Computed values

| Formula | Symmetry | System | Method | Remark | Result | expt. |
|---|---|---|---|---|---|---|
| intermetallic Ti3Pd5 | P4/mmm | (110) in-plane biaxial strain of -1.6% | r2SCAN | - | lattice constant a 3.271 Å; lattice constant c 11.26 Å; density 9.316 g/cm³; mean distance to the nearest neighbour 2.623 Å; shortest distance from Ti to its first shell of neighbours 2.574 Å; longest distance from Ti to its first shell of neighbours 3.271 Å | unstrained Ti3Pd5 (tetragonal tP8, P4/mmm): a = 3.263, c = 11.436 Å |
| MnFe2Al3 | Cmmm | - | r2SCAN | - | lattice constant a 5.019 Å; lattice constant b 8.785 Å; lattice constant c 4.211 Å; density 4.428 g/cm³; mean distance to the nearest neighbour 2.518 Å; mean distance from Al to its 6 nearest neighbours 2.549 Å | - |
| intermetallic SrMgAu5 | I-4m2 | - | r2SCAN | - | lattice constant a 7.228 Å; lattice constant c 5.409 Å; density 12.89 g/cm³; mean distance to the nearest neighbour 2.836 Å | - |
| MgCdZn4O6 (magnesium cadmium zinc oxide) | P3m1 | - | r2SCAN | - | lattice constant a 3.284 Å; lattice constant c 16.03 Å; density 5.481 g/cm³; mean distance to the nearest neighbour 1.982 Å | - |
| spinel Mg2O4Si | - | - | r2SCAN | - | lattice constant a 8.062 Å; density 3.567 g/cm³; mean distance to the nearest neighbour 1.778 Å | a = 8.065 Å (powder X-ray diffraction), density = 3.56 g/cm³ (ringwoodite, calculated (X-ray) density, Mg end-member) |
| Ag3PSe4 | Pmn21 | - | r2SCAN | - | lattice constant a 7.958 Å; lattice constant b 7.342 Å; lattice constant c 6.675 Å; density 5.709 g/cm³; mean distance to the nearest neighbour 2.375 Å | - |
| BNbO4 | F-43m | - | r2SCAN | - | lattice constant a 7.597 Å; density 2.541 g/cm³; mean distance to the nearest neighbour 1.521 Å; shortest distance from O to its first shell of neighbours 1.459 Å; longest distance from O to its first shell of neighbours 1.459 Å | BNbO4 (zircon type, I41/amd): density = 5.27 g/cm³ (X-ray density) |
| InS2Tl-II | - | - | PBEsol | - | lattice constant a 3.845 Å; lattice constant c 21.97 Å; density 6.791 g/cm³; mean distance to the nearest neighbour 2.769 Å | a = 3.83, c = 22.23 Å (α-NaFeO2 type, normal conditions, quenched high-pressure phase) |
| MgCdZn2Te4 (magnesium cadmium zinc telluride) | P-4m2 | - | r2SCAN | - | lattice constant a 4.452 Å; lattice constant c 12.71 Å; density 5.129 g/cm³; mean distance to the nearest neighbour 2.703 Å | - |
| intermetallic CrCoPd2 | P4/mmm | - | r2SCAN | doubtful | lattice constant a 3.955 Å; lattice constant c 3.593 Å; mean distance from the Pd site to its 12 nearest neighbours 2.713 Å | - |
| intermetallic Ti3Ir2In3 | P-62m | - | r2SCAN | - | lattice constant a 7.338 Å; lattice constant c 3.029 Å; density 10.26 g/cm³; mean distance to the nearest neighbour 2.748 Å | - |
| Al3As4In3Sb2 | P3m1 | pressure: 4 GPa | HSE06 | - | lattice constant a 4.201 Å; lattice constant c 20.55 Å; density 5.121 g/cm³; mean distance to the nearest neighbour 2.522 Å; shortest distance from Al to its first shell of neighbours 2.408 Å; longest distance from Al to its first shell of neighbours 2.610 Å | - |